Computed values

formula	symmetry	case	theory	remark	result	lab value
BaHfAs2O8	P-3m1	on the lattice of BaHfV2O8	DFT (PBEsol)	-	B<sub>0</sub> 64 GPa	-
LaOs2Ge2	I4/mmm	-	hybrid DFT (HSE06)	-	mean density of states in a window of roughly ±0.2 eV centred on E<sub>F</sub> 0.358 states/eV per atom	-
TiCo3B2	P6/mmm	-	PET-OMat-S (machine-learned potential)	-	Voigt–Reuss–Hill shear modulus 140.6 GPa; Hill Young's modulus E<sub>H</sub> 355.4 GPa; elastic constant C<sub>11</sub> 421.5 GPa; elastic constant C<sub>12</sub> 114.0 GPa; elastic constant C<sub>13</sub> 203.0 GPa; elastic constant C<sub>33</sub> 375.7 GPa	-
In<sub>5</sub>Ga<sub>2</sub>N<sub>7</sub> (indium gallium nitride)	R3m	-	DFT (r2SCAN)	-	calculated band gap 0.17 eV	-
La<sub>2</sub>LuScO<sub>6</sub> (lanthanum lutetium scandium oxide)	P-6m2	-	SevenNet-0 (machine-learned potential)	-	elastic constant C<sub>44</sub> 25.35 GPa; Hill-averaged Poisson ratio 0.355; aggregate compressional wave velocity V<sub>P</sub> 5.606 km s⁻¹; S-wave velocity of the polycrystalline material 2.660 km s⁻¹; Debye temperature from elastic wave velocities 331.9 K	-
ScGaAl<sub>2</sub>O<sub>6</sub> (scandium gallium aluminum oxide)	P-3m1	with the lattice vectors of ScInAl<sub>2</sub>O<sub>6</sub>	DFT (PBEsol)	-	mean nearest-neighbour (NN) spacing 1.942 Å; average distance from the Ga site to its 6 nearest neighbors 2.106 Å	-
Ca<sub>4</sub>SbAsBr<sub>2</sub>	I-4m2	-	DFT (r2SCAN)	-	elastic constant C<sub>13</sub> 16.49 GPa; elastic constant C<sub>33</sub> 30.37 GPa; elastic constant C<sub>44</sub> 17.81 GPa; Hill-averaged Poisson ratio 0.234; aggregate compressional wave velocity V<sub>P</sub> 4.002 km s⁻¹; S-wave velocity of the polycrystalline material 2.357 km s⁻¹	-
Mg3P2	C2/m	-	hybrid DFT (HSE06)	-	mean distance between the P site and its first-shell neighbors 2.649 Å	-
Nb4W5Mo	P4/mmm	-	hybrid DFT (HSE06)	-	mean density of states in a window of roughly ±0.2 eV centred on E<sub>F</sub> 0.406 states/eV per atom	-
C<sub>6</sub>H<sub>8</sub>N<sub>2</sub>S<sub>2</sub>	P2<sub>1</sub>/c	at 4.5 GPa	r2SCAN+D3(BJ)-ATM	-	volume per atom 8.7 Å3/atom	-
Na<sub>3</sub>RhO<sub>4</sub> (sodium rhodium oxide)	I4/mmm	-	MACE-MPA-0 (machine-learned potential)	-	wavenumber of the lowest-lying optical phonon at the Brillouin zone centre (negative if imaginary) -107.2 1/cm	-
GaAl3PSb3	R3m	-	DFT-LDA	-	volume per atom 26.5 Å3/atom	-
SrNi<sub>2</sub>Ga<sub>2</sub> intermetallic	I4/mmm	-	DFT-LDA	-	calculated band gap 0.00 eV	-
Ni<sub>7</sub>Ge (nickel germanide)	P-6m2	+3.6% (0001) biaxial strain	PBEsol+DMFT	-	largest persistent d-electron local moment in the paramagnet 0.358 Bohr magnetons; max. instantaneous d moment 1.044 Bohr magnetons; mass enhancement factor 2.076	-
Ag<sub>8</sub>Zr intermetallic	I4/mmm	-	EAM (force field)	-	Voigt–Reuss–Hill shear modulus 25.91 GPa; Hill Young's modulus E<sub>H</sub> 71.16 GPa; elastic constant C<sub>11</sub> 140.6 GPa; elastic constant C<sub>12</sub> 50.33 GPa; elastic constant C<sub>13</sub> 87.41 GPa; elastic constant C<sub>33</sub> 109.6 GPa	-
SrLaRu2Si2	P4mm	-	hybrid DFT (HSE06)	-	E<sub>form</sub> -0.80 eV/atom	-
C<sub>4</sub>H<sub>10</sub>Se	P2<sub>1</sub>	at 2 GPa	HSE06+D3(BJ)	doubtful: the cell isn't fully relaxed	volume per atom 8.0 Å3/atom	-
CdZn<sub>7</sub>O<sub>8</sub> (cadmium zinc oxide)	P3m1	-	DFT (r2SCAN)	-	calculated band gap 0.56 eV	-
C<sub>6</sub>H<sub>14</sub>N<sub>2</sub>Te<sub>10</sub>	P-1	-	rVV10	without LO-TO splitting	highest Γ-point phonon frequency 2947 1/cm	-
Nb2MoNi	Fm-3m	-	PET-OMat-S (machine-learned potential)	-	Voigt–Reuss–Hill shear modulus 50.25 GPa; Hill Young's modulus E<sub>H</sub> 138.1 GPa; elastic constant C<sub>11</sub> 224.3 GPa; elastic constant C<sub>12</sub> 162.1 GPa; elastic constant C<sub>44</sub> 69.32 GPa; Hill-averaged Poisson ratio 0.374	-
CdAl<sub>4</sub>Sb<sub>4</sub>Se	R3m	[11-20] axis strained uniaxially by +1.2%	DFT (r2SCAN)	-	calculated direct gap E<sub>g</sub>,dir 1.151 eV	-
MgY<sub>2</sub>Ni<sub>9</sub> intermetallic	R3m	-	HSEsol	-	net magnetic moment μ 0.28 μB per atom	-
infinite-layer YNiO2	P4/mmm	-	DFT (r2SCAN)	doubtful	volume per atom 11.5 Å3/atom	-
Ni<sub>5</sub>Co<sub>2</sub>Ag<sub>4</sub> intermetallic	Cm	-	DFT (PBEsol)	-	average distance from the Ag site to its 12 nearest neighbors 2.666 Å	-
rhombohedral perovskite BiAlO<sub>3</sub>	-	[11-20] axis strained uniaxially by +1.2%	hybrid DFT (HSE06)	-	lattice parameter a 5.359 Å; c lattice constant 13.35 Å; density ρ 8.446 g/cm^3; mean nearest-neighbour (NN) spacing 1.945 Å; minimum first-shell distance around O 1.864 Å; distance from O to its farthest first-shell neighbor 2.010 Å	unstrained BiAlO3 (R3c): a = 5.375, c = 13.391 Å (powder); unstrained BiAlO3 (perovskite, R3c): density 8.201 g/cm³ (from unit-cell volume)
ScFeC<sub>2</sub> (scandium iron carbide)	Amm2	+1.6% (001) biaxial strain	HISS	-	net magnetic moment μ 0.48 μB per atom	-
TaPtGe (tantalum platinum germanide)	P2<sub>1</sub>/m	-	DFT-LDA	-	volume per atom 15.7 Å3/atom	-
Nb<sub>6</sub>Cr<sub>2</sub>Sn intermetallic	Imm2	-1.5% (001) biaxial strain	MS2	-	calculated band gap 0.00 eV	-
Pb<sub>2</sub>Pt<sub>2</sub>SSe<sub>3</sub>	P4mm	-	DFT (r2SCAN)	without LO-TO splitting	highest Γ-point phonon frequency 313 1/cm	-
NbRu3	I4/mmm	-	hybrid DFT (HSE06)	-	mean density of states in a window of roughly ±0.2 eV centred on E<sub>F</sub> 0.713 states/eV per atom; average band velocity magnitude at E<sub>F</sub> 6.233 10⁵ m/s	-
Pt<sub>2</sub>Sn<sub>3</sub> intermetallic	P2<sub>1</sub>/m	-	DFT (r2SCAN)	-	lattice parameter a 6.590 Å; lattice parameter b 3.954 Å; c lattice constant 8.791 Å; density ρ 10.85 g/cm^3; mean nearest-neighbour (NN) spacing 2.676 Å; β angle of the conventional unit cell 94.12 °	-
K<sub>2</sub>Ga<sub>2</sub>IBr<sub>5</sub>	P1	-	M05-2X	-	calculated band gap 3.58 eV	-